Simulation summary

Calculations on V3Co2SiO (Fd-3m) with DFT-r2SCAN yield a net moment of 0.57 μB per atom.
With DFT-r2SCAN, we obtain for tetragonal Ga<sub>2</sub>MgGeN<sub>4</sub> (I-42m) a density of 5.27 g/cm³, an energy above competing phases of 24 meV/atom and a cohesive energy of 4.47 eV/atom.
Calculations on orthorhombic Al<sub>2</sub>CoHf (Cmcm) with DFT-r2SCAN yield a density of 7.93 g/cm³, an energy above competing phases of 20 meV/atom, a cohesive energy of 5.08 eV/atom and a states at Fermi level of 0.45 per eV per atom.
Calculations on monoclinic Mg<sub>2</sub>Sr<sub>2</sub>Sb<sub>3</sub> (C2/m) with AMSET without the carriers' screening of phonons (r2SCAN's bands fitted to HSE06's, with spin-orbit coupling) yield a mobility of electrons at 300 K by AMSET of 51 cm²/(V s), a peak power factor with electrons at 300 K by AMSET of 6.3 μW/(cm K²), a Seebeck coefficient with 10¹⁹ electrons per cm³ at 300 K by AMSET of -272 μV/K, a peak figure of merit with electrons at 300 K for an assumed lattice of 0.17, a mobility of electrons at 300 K by AMSET along the second-best axis of 66 cm²/(V s) and a rate at which polar phonons scatter electrons in the pure crystal at 300 K of 68.9 per ps.
With DFT-HSE06, we obtain for tetragonal Mg<sub>2</sub>Bi<sub>2</sub>CaSi<sub>3</sub>O<sub>12</sub> (I4<sub>1</sub>/acd) an energy of formation of -2.52 eV per atom.
Calculations on monoclinic B<sub>3</sub>O<sub>2</sub>F<sub>5</sub>(021) surface (Cc) with DFT-r2SCAN yield a surface energy of 0.13 J/m².
Calculations on orthorhombic BeCr<sub>3</sub>N (Cmcm) with DFT-r2SCAN yield a net moment of 0.00 μB per atom.
With DFT-HSE06, we obtain for tetragonal Cd<sub>2</sub>AsI (I-42d) a computed least direct gap of 1.52 eV.
Calculations on Ag2Zn2ThSiO4(AsO4)2 (I41/acd) with DFT-HSE06 yield a computed least direct gap of 3.36 eV.
With DFT-r2SCAN, we obtain for monoclinic ScYCa<sub>4</sub>N<sub>4</sub> (P2/m) an energy of formation of -1.30 eV per atom.
Calculations on BN (F-43m) with DD-r2SCANH yield a computed band gap of 6.70 eV. As measured, it has a band gap of 6.4 eV (cubic).
With DFT-r2SCAN, we obtain for cubic Al<sub>4</sub>ZnCdO<sub>8</sub>(110) surface (F-43m) a surface energy of 1.69 J/m².
Calculations on MgCoMnF6 (P42nm) (temperature: 300) with r2SCAN+U (remark: without scattering by spins) yield a lattice thermal conductivity in its best direction at 300 K by the Boltzmann equation in r2SCAN+U of 7.94 W/(m K), a mean lattice thermal conductivity with one isotope of each element at 300 K by the Boltzmann equation in r2SCAN+U of 7.10 W/(m K), a lattice thermal conductivity along a at 300 K by the Boltzmann equation in r2SCAN+U of 6.63 W/(m K), a lattice thermal conductivity along b at 300 K by the Boltzmann equation in r2SCAN+U of 6.63 W/(m K) and a lattice thermal conductivity along c at 300 K by the Boltzmann equation in r2SCAN+U of 7.94 W/(m K).
Calculations on orthorhombic NiK<sub>2</sub>F<sub>5</sub> (Pnma) with r2SCAN+U yield a bulk modulus of 43 GPa.
With Boltzmann equation in PET-MAD, on a structure that the potential relaxed and DFT didn't, we obtain for orthorhombic AlO<sub>2</sub>H (Pmn2<sub>1</sub>) (temperature: 300) a mean lattice thermal conductivity at 300 K by the Boltzmann equation in a learned potential of 25.88 W/(m K), a lattice thermal conductivity in its best direction at 300 K by the Boltzmann equation in a learned potential of 34.46 W/(m K), a lattice thermal conductivity in its worst direction at 300 K by the Boltzmann equation in a learned potential of 19.48 W/(m K), a ratio of the best direction's lattice thermal conductivity to the worst's at 300 K by the Boltzmann equation in a learned potential of 1.77, a mean lattice thermal conductivity with one isotope of each element at 300 K by the Boltzmann equation in a learned potential of 26.00 W/(m K) and a mean width of the phonons, as a share of their frequency, at 300 K by the Boltzmann equation in a learned potential of 0.80 %. In experiments on it, the thermal conductivity is 10.9 W/(m K) (polycrystal, 295 K, time-domain thermoreflectance).
With Meep, on r2SCAN, we obtain for hexagonal Sc<sub>4</sub>ZnN<sub>3</sub> (P6<sub>3</sub>/mmc) a wire-grid extinction ratio at 365 nm of 14.3 dB and a wire-grid transmittance at 365 nm of 69 %.
Calculations on triclinic NbTaTi<sub>2</sub>O<sub>8</sub> (P1) with r2SCAN+U yield a density of 6.10 g/cm³ and an energy above competing phases of 1 meV/atom.
With phonons alone in r2SCAN, at 300 K, we obtain for tetragonal MgDy<sub>2</sub>Ge<sub>2</sub> (P4/mbm) a mean free path of electrons at 300 K in r2SCAN of 10.2 nm.
Calculations on ScInSb2B3N3Te6 (P3) with HSE06 with spin-orbit coupling yield an excess of the least direct gap over the band gap with spin-orbit coupling in HSE06 of 0.40 eV, a valley splitting of the valence edge in HSE06 of 0.000 meV and a share of Rashba's pattern in the conduction edge's spins in HSE06 of 44 %.
With DFT-r2SCAN, we obtain for monoclinic Ta<sub>2</sub>ZrHfO<sub>9</sub> (Pm) a computed least direct gap of 3.55 eV.
Calculations on PdSe5 (R-3) with DFT-HSE06 yield a net moment of 0.00 μB per atom.
Calculations on trigonal Al<sub>3</sub>Pt<sub>7</sub>O<sub>6</sub> (P-3m1) with DFT-r2SCAN yield a net moment of 0.00 μB per atom.
With r2SCAN+U, we obtain for tetragonal VMg<sub>4</sub>O<sub>5</sub> (I4/mmm) (temperature: 300) a share of the heat-carrying phonons' scattering that is by four-phonon collisions at 300 K by the Boltzmann equation in r2SCAN+U of 7.6 %, a free path beyond which half of the heat is carried at 300 K by the Boltzmann equation in r2SCAN+U of 36.4 nm and a rise in the lattice thermal conductivity in r2SCAN+U at 300 K with one isotope of each element of 5.7 %.
With DFT-r2SCAN, we obtain for the (311) surface of Nb12SnGe3 (Fm-3) a surface energy of 2.04 J/m².
Calculations on hexagonal MoVScLuC<sub>4</sub> (P-6m2) with DFT-PBEsol yield a shear modulus of 154 GPa and a Young's modulus of 378 GPa.
Calculations on tetragonal NiBi<sub>2</sub>O<sub>4</sub> (P4/ncc) (temperature: 600, bands: hse06, carriers: holes, doping: 19) with strained cells' stresses (r2SCAN+U) yield a longitudinal modulus, as AMSET was given it of 117 GPa.
Calculations on the (0001) surface of DyAlB4 (P6/mmm) with DFT-r2SCAN yield a work function of 3.33 eV.
With DFT-r2SCAN, we obtain for tetragonal CuPbOTe (P4/nmm) a contrast of the reflectance between polarisations at 555 nm of 7 points.
Calculations on orthorhombic BiSrLi(100) surface (Pnma) with r2SCAN+rVV10 yield a surface energy of 0.78 J/m².
Calculations on alpha-GeSe (Pnma) (wavelength: 670, thickness: 2500, diameter: 30, bias: 5, gap: HSE06, bands: semilocal) with a photodiode's simulation (drift-diffusion, with HSE06's gap and AMSET on r2SCAN's bands) yield a photodiode bandwidth of 4.18 GHz, a quantum efficiency at 670 nm of 96 %, a bandwidth-efficiency product of 4.03 GHz and a saturation current density of 967.7 A/cm².
With DFT-HSE06, we obtain for RbZnAuTe2 (Pbcm) a computed least direct gap of 2.57 eV, a computed band gap with spin-orbit coupling of 2.06 eV, a density of 5.77 g/cm³ and an energy above competing phases of 30 meV/atom.
With DFT-r2SCAN, we obtain for Gd2Au4O9 (P42/mnm) a volume of 14.2 Å³ per atom.